According to TASK, Sc2VAsO8 [I-4] has an onset of strong absorption (10 per μm) of 3.497 eV, a reflectance at 589 nm of 14.89 %, a refractive index at 589 nm of 2.256, an extinction coefficient at 589 nm of 0.000, a refractive index at 193 nm of 2.526 and an extinction coefficient at 193 nm of 0.766.

According to hybrid DFT (HSE06), SrCaFeH6 [F-43m] has an electron effective mass of 1.25 electron masses.

At the HSE12 level, La4CoBi2 [P21/m] shows a density of states within about 0.4 eV of the Fermi level of 0.516 states/eV per atom and an energy relative to the I4/mmm structure of 52.90 meV/atom.

At the hybrid DFT (HSE06) level, HgSnAs2 [Pmn21] (remark: doubtful: it includes the strain energy of another functional's geometry) shows an energy relative to the I-42d order of 45.35 meV/atom.

At the DFT-PBEsol level, TaTiIr6 [P-6m2] shows a formation energy of -0.66 eV per atom.

According to hybrid DFT (HSE06), In2Al4P5Sb [P3m1] (+1.5% biaxial strain in the (10-10) plane) has a calculated band gap of 0.79 eV.

According to PET-OMAD-S+D3(BJ) (machine-learned potential), TaNb2VN4 [Pmm2] (+2% biaxial strain parallel to (001)) has a lowest optical phonon at the zone centre (negative if imaginary) of 168.2 cm⁻¹.

According to DFT (r2SCAN), Ge2PN3 [P21] has an onset of strong absorption (10 per μm) of 2.120 eV, a reflectance at 589 nm of 34.25 %, a refractive index at 589 nm of 3.768, an extinction coefficient at 589 nm of 0.438, a refractive index at 193 nm of 2.261 and an extinction coefficient at 193 nm of 1.611.

At the rigid-ion Morse (force field) level, GeSiO4 [I41md] (+3% biaxial strain parallel to (001)) shows an energy relative to the unstrained cell of 19.74 meV/atom and a mean in-plane stress, positive in tension of 10.90 GPa.

According to DFT (LDA), SnGe2Br6 [C2/m] has a calculated smallest direct gap of 1.685 eV.

At the hybrid DFT (HSE06) level, Mo4Rh8Co3Ru [Cm] shows a density of states within about 0.4 eV of the Fermi level of 0.403 states/eV per atom, a spin polarisation near the Fermi level of 6.43 % and a largest spin moment on one atom of 2.234 μB.

According to DFT-PBEsol, URhSb [F-43m] has a volume of 22.5 Å³ per atom.

At the DFT-PBEsol level, Sr3V2O8 (strontium orthovanadate) [C2] (remark: doubtful) shows an electron effective mass of 2.03 electron masses.

According to r2SCAN+SOC, Ti6Nb3FeRu2 [Cmmm] (-4.5% uniaxial strain parallel to [100]) has a density of states within about 0.4 eV of the Fermi level of 0.774 states/eV per atom.

According to mBJ, Sr2ZrO2S2 [I4/mmm] has a hole mass (harmonic mean over directions) of 0.666 m_e and a median energy of the optical transitions of 7.538 eV.

Experiment gives C2H5NO2 (P1) at ambient pressure a volume of 7.68 Å³/atom (100 K, diffraction). According to r2SCAN+rVV10, C2H5NO2 [P1] (at 4 gigapascals) has a volume of 6.6 Å³ per atom.

At the DFT-PBEsol level, RbTaCl6 [C2/m] (remark: doubtful: it relaxed to a cell whose proportions differ from the given one's by over 8%; without LO-TO splitting) shows a highest zone-center phonon of 376 cm⁻¹.

According to PET-OMat-S (machine-learned potential), TaSi5Ge6 [C222] has a bulk modulus of 70 GPa.

At the PET-OMat-S (machine-learned potential) level, AuAg2Sn4 [C2/m] (-3% biaxial strain parallel to (001)) shows a volume of 23.7 Å³ per atom.

At the DFT (r2SCAN) level, La2Y3LuO9 [P3m1] (-1.2% uniaxial strain parallel to [0001]) shows a mean transverse strain of 0.315 %.

At the DFT-PBEsol level, antiperovskite Sr3SnO [Pm-3m] (shear strain of +1.5% between the [110] and [001] directions) shows an energy relative to the unstrained cell of 0.766 meV/atom and a shear stress of 0.618 GPa.

According to r2SCAN+rVV10+SOC, Ta5VCr2 [I4/mmm] (+4.5% biaxial strain parallel to (110)) has a density of states within about 0.2 eV of the Fermi level of 1.156 states/eV per atom.

At the MACE-MPA-0 (machine-learned potential) level, Zr3NbMg2C2 [P3m1] shows a volume of 18.2 Å³ per atom.

According to MACE-MPA-0 (machine-learned potential), GePbC2 [P3m1] (remark: doubtful: it includes the strain energy of another functional's geometry) has a formation energy of 1.03 eV per atom.

According to DFT-PBEsol, Ti2V2C3 [R3m] (-1% biaxial strain parallel to (0001)) has a density of states within about 0.2 eV of the Fermi level of 0.471 states/eV per atom, an energy relative to the unstrained cell of 3.058 meV/atom and a mean in-plane stress, positive in tension of -4.680 GPa.

According to DFT (LDA), ZnPbO3 [R32] has a volume of 12.1 Å³ per atom.

According to r2SCAN-L, BaCrSe3 [Pm-3m] (remark: not the ground state) has a magnetic moment of 0.57 μB per atom.

According to DFT-PBEsol, Sc2Rh4Pd2B [I4/mmm] has a formation energy of -0.78 eV per atom.

At the DFT-PBEsol level, LaMn2Si2C [P4/mmm] (NM calculation) shows a density of states within about 0.4 eV of the Fermi level of 0.728 states/eV per atom and an energy relative to the ferromagnetic start of 3.08 meV per Mn atom.

At the DFT (r2SCAN) level, Sn2ZrPbO6 [P4mm] (at 7.5 gigapascals) shows an electron effective mass of 0.33 electron masses.

Experiment gives CaMgAsO4F (C2/c) a volume of 12.11 Å³/atom (diffraction). According to DFT-PBEsol, CaMgAsO4F [C2/c] has a volume of 12.2 Å³ per atom.

According to mTASK, β-krypton(II) fluoride (at 3 gigapascals) (remark: doubtful) has an electron effective mass of 1.40 electron masses.